ahrensite (Fe2O4Si)
functional: r²SCAN+U, at 300 K with vibrations
r2SCAN+U volume at 300 K including vibrational effects: 10.13 Å³ per atom
expt.: volume = 9.98 Å³/atom (296 K, diffraction)

Na4ZnO3 (Cc)
functional: r²SCAN+U, at 300 K with vibrations
r2SCAN+U volume at 300 K including vibrational effects: 14.98 Å³ per atom

PbMn2O6 (P-31m)
functional: r²SCAN+U, at 300 K with vibrations
r2SCAN+U volume at 300 K including vibrational effects: 10.84 Å³ per atom

Br8CuMn3 (C2/m, No. 12)
functional: r²SCAN+U+rVV10, at 300 K with vibrations
r2SCAN+U volume at 300 K including vibrational effects: 26.82 Å³ per atom